Simulation summary

Calculations on InSiTe2S [C2, monoclinic] with HSE06+D3(BJ) (remark: without LO-TO splitting) yield a highest zone-center phonon frequency of 549 cm-1. Calculations on SrGe2 (strontium digermanide) [R-3m, rhombohedral] with PBEsol (remark: without LO-TO splitting) yield a highest zone-center phonon frequency of 226 cm-1. With r²SCAN+D3(BJ), we obtain for SiSSe [Ima2] (at 2 GPa) (remark: without LO-TO splitting) a highest zone-center phonon frequency of 595 cm-1. With r2SCAN, we obtain for Ni2Ir [P-6m2] (remark: doubtful; without LO-TO splitting) a highest zone-center phonon frequency of 269 cm-1. With HSE12, we obtain for Ba2LaBiO6 [C2/m, monoclinic] (-3% uniaxial strain along [010]) (remark: without LO-TO splitting) a highest zone-center phonon frequency of 694 cm-1. With r2SCAN, we obtain for spinel titanium disulfide (remark: without LO-TO splitting) a highest zone-center phonon frequency of 386 cm-1. Calculations on Ga5PAs2Sb2 [Imm2, orthorhombic] (on the lattice of In5PAs2Sb2) with PBEsol (remark: without LO-TO splitting) yield a highest zone-center phonon frequency of 251 cm-1. Calculations on Sb3AlPAs3 [R3m, rhombohedral] with r2SCAN (remark: doubtful: it relaxed to a cell whose proportions differ from the given one's by over 8%; without LO-TO splitting) yield a highest zone-center phonon frequency of 422 cm-1. With PET-MAD-S 1.6 (machine-learned potential), we obtain for LiBaSb [P-6m2, hexagonal] (on the lattice of LiBaAs) (remark: without LO-TO splitting) a highest zone-center phonon frequency of 423 cm-1. Calculations on ZnMoO4 [P2/c] with PBEsol (remark: without LO-TO splitting) yield a highest zone-center phonon frequency of 859 cm-1. As measured, ZnMoO4 (P2/c) has a highest zone-centre phonon of 878 cm⁻¹ (powder, FT-Raman). Calculations on HfTiSi [I4/mmm, tetragonal] with HSE06 (remark: without LO-TO splitting) yield a highest zone-center phonon frequency of 355 cm-1. Calculations on Ca2CdIBr5 [Cm, monoclinic] (+2.4% uniaxial strain along [010], other dimensions held) with r²SCAN+D3(BJ) (remark: without LO-TO splitting) yield a highest zone-center phonon frequency of 232 cm-1. Calculations on Ga5N4As [R3m, rhombohedral] with PBEsol (remark: without LO-TO splitting) yield a highest zone-center phonon frequency of 649 cm-1. Calculations on antiperovskite Mg3NBi with r2SCAN (remark: without LO-TO splitting) yield a highest zone-center phonon frequency of 424 cm-1. Calculations on RbH2I [Pmmn, orthorhombic] with r²SCAN+D3(BJ) (remark: without LO-TO splitting) yield a highest zone-center phonon frequency of 4342 cm-1. With SevenNet-l3i5 (machine-learned potential), we obtain for Al3PAs2 [P3m1] (remark: without LO-TO splitting) a highest zone-center phonon frequency of 406 cm-1.